Computed values

PBE+D3(BJ) run on Mo4Se4TeS3 (Cm), neutral S-on-Se antisite (site 3 of 4), 24-atom cell finished: calculated largest spacing between adjacent energy levels near the Fermi level = 0.607 eV, calculated E_gap (HOMO-LUMO) = 0.607 eV
DFT (LDA) run on GeBiSbTe4 (R3m), nanosheet, layer count 2 finished: energy of cleavage = 0.44 J/m²
HSE06@PBE run on MgZn3S4 (P3m1), (11-20) surface, 7.7 Å film finished: calculated energy gap = 4.02 eV; vs measured: Zn0.75Mg0.25S (alloy, P63mc): band gap 3.95 eV (film, 300 K, optical transmission)
DFT-r2SCAN run on C15 Ir2Y (Fd-3m), hafnium on the yttrium site (Hf(Y)), substituted fraction x = 1/8 finished: unit-cell edge length a = 7.525 angstrom, average distance from the dopant site to its 16 nearest neighbors = 3.117 angstrom, change in average atomic volume = -0.936 %
DFT-PBEsol run on Au5Ag (C2/m), (110) surface, 5.4 Å film finished: mean NN distance = 2.717 angstrom, film thickness (nucleus to nucleus) = 4.122 angstrom, shortest nearest-neighbor distance = 2.704 angstrom
optB86b-vdW run on TiNiGeV (Pmn21), (100) surface, 8.4 Å film finished: calculated energy gap = 0.00 eV
DFT-PBEsol run on RuC2 (Pmmn), neutral interstitial oxygen (O(i)), 24-atom simulation cell finished: electronic DOS in a window of about ±0.4 eV centered on the Fermi energy = 0.428 states/eV per atom
DFT-PBEsol run on SnSb2Se2Te2 (R-3m) finished: electronic DOS in a window of about ±0.4 eV centered on the Fermi energy = 0.392 states/eV per atom
DFT-r2SCAN run on 2H-aluminum monophosphide (11-20) surface, film thickness 3.9 Å finished: calculated minimum direct band gap = 2.769 eV; vs measured: bulk AlP (zincblende, F-43m): smallest direct gap 3.62 eV (298 K)
AM05 run on AlGaN2 (P3m1), carbon on the nitrogen site (C(N)) (next to 3 Al and 1 Ga), substituted fraction x = 1/18 finished: cell spin magnetic moment = 0.997 μB, max. atomic spin moment ms = 0.342 μB
DFT-PBEsol run on β-gallium mononitride (110) surface, film thickness 6.4 Å finished: valence band maximum below the vacuum level = 5.85 eV; vs measured: GaN (P63mc): ionisation energy 7.5 eV (p-type; sum of electron affinity and band gap)
DFT-PBE run on Hg2Cd2TeSSe2 (Pm) finished: average volume per atom = 31.2 A^3/atom
DFT-PBEsol run on NbHf2N3 (001) surface (Immm), film thickness 4.7 Å finished: γ_surf = 2.98 J/m²
DFT-PBEsol run on magnesium carbodiimide (C2/m) finished: average volume per atom = 10.8 A^3/atom
HSEsol run on ZnSnSb2 (I-42d), (110) surface, 4.4 Å film finished: calculated minimum direct band gap = 1.355 eV; vs measured: bulk ZnSnSb2 (I-42d): band gap 0.4 eV
HSE06@PBE run on rock-salt RbF (Fm-3m) finished: calculated energy gap = 7.79 eV; vs measured: band gap 10.3 eV (NaCl structure)
PBE+D3(BJ) run on SnPtSe4 (C2/m), sheet, 1 layer finished: energy of cleavage = 0.43 J/m²
MACE-MPA-0 (machine-learned potential) run on diplatinum silicide (101) surface (I4/mmm), film thickness 9.9 Å (remark: doubtful) finished: γ_surf = 1.39 J/m²
DFT (LDA) run on cadmium monosulfide (10-10) surface (P6_3/mmc), film thickness 9.9 Å finished: CBM depth below vacuum = 5.27 eV; vs measured: CdS (P63mc): electron affinity 4.5 eV (approximate value)
DFT-PBEsol run on calcium metavanadate (C2/m) finished: unit-cell edge length a = 10.33 angstrom, b lattice parameter = 3.620 angstrom, c-axis length = 7.172 angstrom, volumetric mass density = 3.019 g/cm^3, mean NN distance = 1.777 angstrom, interaxial angle β in the conventional cell = 102.5 degrees; vs measured: a = 10.049, b = 3.671, c = 7.033 Å (powder XRD, on the paper's own axes)
DFT-PBEsol run on AlGa4P4As (R3m) finished: bulk modulus B0 = 82 GPa
DFT-PBEsol run on Zr3Al (Pm-3m) finished: electronic DOS in a window of about ±0.2 eV centered on the Fermi energy = 0.753 states/eV per atom
DFT-PBEsol run on SnSi5 (11-20) surface (P3m1), hydrogen-terminated film, 8.0 Å thick (remark: doubtful: it includes the strain energy of another functional's geometry) finished: surface energy γ relative to the bulk crystal and gas-phase H2 = 0.110 J/m²
rev-vdW-DF2 run on HfSeTe (P3m1) finished: electronic DOS in a window of about ±0.2 eV centered on the Fermi energy = 0.211 states/eV per atom
rSCAN run on Sn3GeS4, nanosheet (remark: doubtful: it relaxed to a cell whose proportions differ from the given one's by over 8%) finished: valence band maximum below the vacuum level = 5.16 eV
DFT-PBE run on Al4Li9 (P-1), iron on the aluminum site (Fe(Al)) (site 2 of 2), substituted fraction x = 1/8 finished: electronic DOS in a window of about ±0.4 eV centered on the Fermi energy = 0.395 states/eV per atom, spin polarisation of the electronic states near the Fermi level = -17.61 %, cell spin magnetic moment = 2.555 μB, max. atomic spin moment ms = 2.660 μB
DFT-PBEsol run on B20 PtAl (P213), (001) surface, 4.9 Å film (remark: doubtful: it includes the strain energy of another functional's geometry) finished: γ_surf = 1.81 J/m²
HSE06@PBE run on Mg3ZnCd2Te6 (Cm), (010) surface, 20.4 Å film finished: valence band maximum below the vacuum level = 5.91 eV
DFT-r2SCAN run on ZnMgO2 (11-20) surface (R3m), film thickness 9.8 Å (remark: doubtful: it includes the strain energy of another functional's geometry) finished: γ_surf = 1.30 J/m²
DFT-r2SCAN run on B-ditantalum pentoxide, nitrogen on the oxygen site (N(O)) (site 1 of 3), 5% N doping finished: cell spin magnetic moment = 1 μB
DFT-r2SCAN run on wolframite-type ScTaO4 (P2/c), (010) surface, 11.3 Å film finished: mean NN distance = 1.930 angstrom, film thickness (nucleus to nucleus) = 10.07 angstrom, shortest nearest-neighbor distance = 1.862 angstrom
r2SCAN+rVV10 run on Ta2Nb3TiC6 (Pm), Cl substituting for C (next to 1 Nb, 4 Ta and 1 Ti), 16.7% Cl finished: electronic DOS in a window of about ±0.4 eV centered on the Fermi energy = 0.408 states/eV per atom